DFT results

Formula	Space group	System	Functional	Remark	Result	lab value
GaMnPd$_2$	Fm$\bar{3}$m, cubic	at 5 GPa	WC	-	D(E) averaged from about 0.2 eV below to about 0.2 eV above E$_F$ 0.456 states/eV per atom; mean Fermi velocity ⟨v$_F$⟩ 6.851 10⁵ m/s; spin polarization near the Fermi level -18.83 %; largest local magnetic moment (spin contribution) 4.099 μB	-
Mg4Sn3	Immm	at 1 GPa	HSE06 hybrid DFT	-	cell volume per atom 23 Å3/atom	-
CrN$_3$VZr	P3m1, trigonal	+0.75% biaxial strain in the (0001) plane	PET-OMat-S (machine-learned potential)	-	cell volume per atom 10 Å3/atom	-
IrSn	Cmcm, orthorhombic	-	SCAN	-	D(E) averaged from about 0.4 eV below to about 0.4 eV above E$_F$ 0.421 states/eV per atom	-
GaIO$_6$Pb	P312, trigonal	-	r2SCAN meta-GGA	-	E$_f$ -1.2 eV per atom	-
As$_4$CdGeIn$_2$	I$\bar{4}$2m, tetragonal	-	HSE06 hybrid DFT	-	computed band-gap energy 0.4 eV	-
infinite-layer NiO$_2$Pr	-	-	optPBE-vdW	-	D(E) averaged from about 0.2 eV below to about 0.2 eV above E$_F$ 1.736 states/eV per atom; mean Fermi velocity ⟨v$_F$⟩ 0.988 10⁵ m/s; spin polarization near the Fermi level 85.70 %; largest local magnetic moment (spin contribution) 1.970 μB	-
Lu8O8H7F	R3m	-	HSE06 hybrid DFT	-	electron effective mass 0.85 mₑ	-
C$_{13}$H$_{16}$Ru	P$\bar{1}$, triclinic	-	r2SCAN+D3(BJ)	-	a-axis lattice constant 7.598 Å; b 8.209 Å; c 8.438 Å; ρ$_{calc}$ 1.824 g/cm³; average distance from each atom to its closest neighbor 1.132 Å; shortest Ru nearest-neighbour distance 2.126 Å	a = 7.669, b = 8.274, c = 8.549 Å (single crystal, 100 K, single-crystal X-ray diffraction, on the paper's own axes)
C$_8$H$_{16}$N$_2$O$_8$S$_2$	P$\bar{1}$, triclinic	-1.5% uniaxial strain along [001]	rVV10	doubtful: the cell isn't fully relaxed	electron effective mass 3.56 mₑ	-
Al$_4$GaZn$_3$	R$\bar{3}$m, rhombohedral	+2.4% shear strain between [1-100] and [11-20]	GGA-PBEsol	-	D(E) averaged from about 0.2 eV below to about 0.2 eV above E$_F$ 0.345 states/eV per atom; energy relative to the unstrained structure 0.385 meV/atom; τ 0.424 GPa	-
Cd$_3$MgS$_2$Te$_2$	Pmm2, orthorhombic	-	r2SCAN meta-GGA	-	hole eff. mass (directional harmonic avg.) 0.343 mₑ; Voigt–Reuss–Hill shear modulus 15.36 GPa; VRH-averaged elastic modulus E 41.69 GPa; Poisson's ratio (Voigt–Reuss–Hill average) 0.357; polycrystalline P-wave velocity 3.794 km/s	-
CoFe$_2$MnNi	Fmm2, orthorhombic	+2% uniaxial strain along [010]	HSE06 hybrid DFT	-	total magnetic moment per atom 2.4 μ_B/atom	-
CsNaPdSe2	Imm2	-	GGA-PBEsol	-	hole eff. mass (directional harmonic avg.) 0.744 mₑ	-
Mg$_4$Mo$_2$N	I4/mmm, tetragonal	-	PET-OMat-S (machine-learned potential)	without LO-TO splitting	highest-frequency Γ mode without LO–TO splitting 933 cm^-1	-
CuMg5	P4/mmm	-	BEEF-vdW	doubtful	D(E) averaged from about 0.2 eV below to about 0.2 eV above E$_F$ 0.380 states/eV per atom	-
cubic perovskite CdF$_3$Rb	-	-	GW (G0W0 from r2SCAN)	-	computed band-gap energy 6.4 eV	-
HfS$_3$Se$_5$Sn$_3$	P3m1, trigonal	-2% biaxial strain in the (0001) plane	rev-vdW-DF2	-	median ħω of optical transitions 3.943 eV; energy relative to the unstrained structure 8.670 meV/atom; average in-plane stress (tensile positive) -2.845 GPa	-
La2Au6Al	P-3m1	-	GGA-PBEsol	-	elastic stiffness coefficient c$_{33}$ 150.5 GPa; elastic stiffness coefficient c$_{44}$ 31.95 GPa; Poisson's ratio (Voigt–Reuss–Hill average) 0.393; polycrystalline P-wave velocity 3.270 km/s; polycrystalline shear wave velocity 1.373 km/s; elastic-constant Debye temperature T$_D$ 167.8 K	-
AuBr$_4$Cl$_2$Cs$_2$Cu	I4/mmm, tetragonal	-3% uniaxial strain along [100]	MACE-MPA-0 (machine-learned potential)	-	energy relative to the unstrained structure 1.022 meV/atom; uniaxial stress (tension positive) -0.323 GPa	-
Ir$_3$NiSi$_2$	Fmmm, orthorhombic	-	r2SCAN meta-GGA	-	ρ$_{calc}$ 13.41 g/cm³; average distance from each atom to its closest neighbor 2.387 Å; a-axis lattice constant 7.805 Å; b 7.880 Å; c 11.14 Å	-
Ni$_3$O$_6$Pt	R3, rhombohedral	-	M06-SX	not the ground state	computed band-gap energy 1.8 eV	-
GaSiSnY	P4/mmm, tetragonal	+2% biaxial strain in the (110) plane	HSE06 hybrid DFT	-	computed band-gap energy 0.0 eV	-
Pt$_2$Se$_5$Te$_3$Zr$_2$	Pm, monoclinic	+1.6% uniaxial strain along [100]	r2SCAN+rVV10	-	D(E) averaged from about 0.4 eV below to about 0.4 eV above E$_F$ 0.229 states/eV per atom; energy relative to the unstrained structure 1.572 meV/atom; uniaxial stress (tension positive) 1.257 GPa	-
AgCu2I4	P-42m	+2% biaxial strain in the (110) plane, other dimensions held	GFN1-xTB (tight binding)	-	D(E) averaged from about 0.2 eV below to about 0.2 eV above E$_F$ 1.320 states/eV per atom; energy relative to the unstrained structure 4.355 meV/atom; average in-plane stress (tensile positive) 0.881 GPa	-
TaTiNbMo3	P21/m	-	r2SCAN meta-GGA	-	E$_f$ -0.1 eV per atom	-
C6H5IN2	P-1	-	r2SCAN+D3(BJ)	doubtful	hole eff. mass (directional harmonic avg.) 3.416 mₑ	-
AgGaHg$_2$Te$_4$	I$\bar{4}$2m, tetragonal	-2.25% biaxial strain in the (001) plane	mBEEF	-	cell volume per atom 32 Å3/atom	-
C$_5$H$_{11}$NO$_2$	P2$_1$/c, monoclinic	at 2 GPa	DFT-LDA	doubtful	hole eff. mass (directional harmonic avg.) 3.468 mₑ	-
AsLi$_3$SSe$_3$	Cm, monoclinic	-	GGA-PBEsol	-	electron effective mass 0.89 mₑ	-
SbScO3	R3m	-	OFR2	doubtful	electron effective mass 0.60 mₑ	-
Ni$_6$Pd$_3$Pt	Cm, monoclinic	Cm order with 41% unlike pairs	GGA-PBEsol	-	D(E) averaged from about 0.4 eV below to about 0.4 eV above E$_F$ 1.475 states/eV per atom; spin polarization near the Fermi level -56.58 %; largest local magnetic moment (spin contribution) 0.797 μB; relative energy vs. the Pm ordering with 54% heteroatomic pairs -11.53 meV/atom	-